DFT results

Compound & Symmetry & System & expt. & Theory & Remark & Result \\
\hline
Ba3Au2Zn2As4 & P-3m1 & Cd substituting for Au, 1 in 6 & - & optB88-vdW & doubtful & M_tot per cell 0.163 μB; highest spin moment of any atom 0.006 μB \\
Sr2Bi2O2Te3 & C2/m & - & - & PBEsol & - & lowest optical phonon frequency at Γ (imaginary shown as negative) 46.21 1/cm \\
ZrS2 & R-3m, no. 166 & 2D sheet, number of layers: 5 & ZrS2 (P-3m1): ionisation energy 6.9 eV (single crystal, (001) face, photoemission threshold) & rVV10 & - & ionization potential 6.5 eV \\
CoPd & R-3m, no. 166 & (0001) slab, 8.4-Å-thick slab & - & HSE12s & doubtful: the run may have ended in a false, metastable or unconverged electronic or spin state & E_vac − E_F 4.6 eV \\
alpha-cristobalite BeF2 & P41212 & Cl substituting for F, 1 in 16 & - & LDA & doubtful: it includes the strain energy of another functional's geometry & substitution energy E_sub 3.0 eV \\
Fe3Si & Fm-3m & Au substituting for Si, 1 in 8 & - & HSE06 & doubtful: the run may have ended in a false, metastable or unconverged electronic or spin state & average DOS within approximately ±0.4 eV of the Fermi level 0.461 states/eV per atom; spin polarisation in the vicinity of the Fermi level -50.65 %; M_tot per cell 64.11 μB; highest spin moment of any atom 2.897 μB \\
HfNiGa & P-62m, no. 189 & lithium substituting for gallium, 1 out of 9 & - & r2SCAN & - & average DOS within approximately ±0.4 eV of the Fermi level 0.437 states/eV per atom \\
NpB2 & P6/mmm, no. 191 & - & - & HSE06 & - & average DOS within approximately ±0.4 eV of the Fermi level 0.462 states/eV per atom; highest spin moment of any atom 2.761 μB \\
Ti2TaAlC2 & P-3m1 & - & - & rev-vdW-DF2 & - & average DOS within approximately ±0.4 eV of the Fermi level 0.346 states/eV per atom \\
La6NSe3S2 & C2/m, no. 12 & (010) slab, 6.1-Å-thick slab & - & PBEsol & - & average DOS within approximately ±0.2 eV of the Fermi level 0.549 states/eV per atom \\
Ga3AlP2As2 & Pm, no. 6 & carbon substituting for phosphorus (next to 4 Ga), 1 out of 8 & - & r2SCAN & - & lattice constant a 5.501 Å; cell parameter along the b axis 3.886 Å; c 7.804 Å; average bond length at the dopant site (4 nearest neighbors) 2.025 Å; atomic volume change ΔΩ/Ω_0 -3.038 % \\
LaRuIrP2 & P4/nmm, no. 129 & - & - & r2SCAN & - & lattice constant a 4.226 Å; c 9.507 Å; crystallographic density D_x 9.667 g/cm3; mean NN distance 2.536 Å; minimum interatomic distance 2.365 Å \\
Mg2Mo4Ni5Rh & I4/mmm, no. 139 & - & - & PBEsol & - & volume per atom 13 Å³/atom \\
Cr2Pd9Sb & P4/mmm, no. 123 & neutral missing palladium atom (site 4 of 4), 24-site supercell & - & PBEsol & - & average DOS within approximately ±0.4 eV of the Fermi level 0.960 states/eV per atom; spin polarisation in the vicinity of the Fermi level 49.61 %; M_tot per cell 12.05 μB; highest spin moment of any atom 3.025 μB \\
ordered PtS0.5Se1.5 & - & 2D sheet & - & PBEsol & doubtful & ionization potential 5.9 eV \\
TiRhAs & - & (110) surface slab, thickness ≈ 8 Å, indices referred to the ordered cell, P substituted for the outermost As & - & HSE03 & - & ionization potential 4.1 eV \\
Fe3Co2Pt4Ni & Pmm2, no. 25 & - & - & PBEsol & - & average DOS within approximately ±0.2 eV of the Fermi level 0.893 states/eV per atom; spin polarisation in the vicinity of the Fermi level -53.03 %; polycrystalline shear modulus in the Voigt-Reuss-Hill approximation 108.7 GPa; modulus of elasticity (Hill average) 282.3 GPa; highest spin moment of any atom 2.905 μB; Hill-averaged Poisson ratio 0.299 \\
Rb2Cu2TiS4 & P42/mcm, no. 132 & hafnium substituting for titanium, 1 out of 4 & - & PET-OMat-S (machine-learned potential) & - & substitution energy E_sub -0.1 eV \\
Hg5S2Te3 & I-4m2 & I substituting for S, 1 in 10 & - & optB86b-vdW & doubtful: it includes the strain energy of another functional's geometry & substitution energy E_sub -0.5 eV \\
Sc2HfGe2 & P4/mbm & - & - & r2SCAN & - & volume per atom 20 Å³/atom \\
Sc4Ga2O & I4/mmm & (100) surface, 4.2 Å film & - & PBEsol & - & E_vac − E_F 3.1 eV \\
delafossite ScAgO2 & R-3m & (11-20) surface, 9.6 Å film & - & r2SCAN+D3(BJ) & - & electron affinity (EA) 2.4 eV \\
Cu2Ge & P4/nmm & (001) surface, 11.9 Å film & - & r2SCAN+SOC & - & theoretical band gap E_g 0.0 eV \\
WO2 & Fm-3m, no. 225 & (110) slab, 8.6-Å-thick slab & - & rVV10 & - & theoretical band gap E_g 0.0 eV \\